Calculations on orthorhombic LiMnBiO (Pmma) with r2SCAN+rVV10 (remark: doubtful: it includes the strain energy of another functional's geometry) yield a heat of formation of -1.18 eV/atom.
With vdW-DF-cx, we obtain for AgAlZr2O6 (Pmm2) (remark: doubtful: it includes the strain energy of another functional's geometry) a heat of formation of -2.71 eV/atom.
With N12, we obtain for SrRu2O6 (P63/mcm) a heat of formation of -1.39 eV/atom.
As measured, Pt2Al (Pmma) has a formation enthalpy of -264 kJ/mol, or -0.9121 eV/atom (quoted from the de Boer 1988 and Pretorius 1991 compilations). Calculations on hexagonal Pt<sub>2</sub>Al (P6<sub>3</sub>/mmc) with DFT (LDA) yield a heat of formation of -0.83 eV/atom.
In the lab, P4O6 (P21/m) shows a formation enthalpy of -1600 kJ/mol, or -1.7 eV/atom (bomb combustion calorimetry). With r2SCAN+D3(BJ), we obtain for rhombohedral P<sub>2</sub>O<sub>3</sub> (phosphorus(III) oxide) (R3m) a heat of formation of -1.59 eV/atom.
Calculations on hexagonal ordered BaZnGe<sub>0.5</sub>Sn<sub>0.5</sub> (P-6m2) with DFT-HSE06 (remark: doubtful: it includes the strain energy of another functional's geometry) yield a heat of formation of -0.56 eV/atom.
Calculations on trigonal TiHfTaSe<sub>6</sub> (P3m1) with DFT-r2SCAN (remark: doubtful: it includes the strain energy of another functional's geometry) yield a heat of formation of -1.23 eV/atom.
Calculations on cubic WRhCoCu (F-43m) with DFT-r2SCAN (remark: doubtful) yield a heat of formation of 0.09 eV/atom.
Calculations on monoclinic CuZnInSe<sub>3</sub> (Cm) with WC (remark: doubtful: it includes the strain energy of another functional's geometry) yield a heat of formation of -0.49 eV/atom.
Calculations on orthorhombic WMoCo (Imm2) with vdW-DF-cx (remark: doubtful: it includes the strain energy of another functional's geometry) yield a heat of formation of 0.27 eV/atom.
Calculations on tetragonal GdPtPO (P4/nmm) with SevenNet-0 (machine-learned potential) (remark: doubtful: it relaxed to a cell whose proportions differ from the given one's by over 8%) yield a heat of formation of -1.83 eV/atom.
Calculations on orthorhombic In<sub>5</sub>AlSb<sub>6</sub> (C222) with DFT-PBEsol yield a heat of formation of -0.08 eV/atom.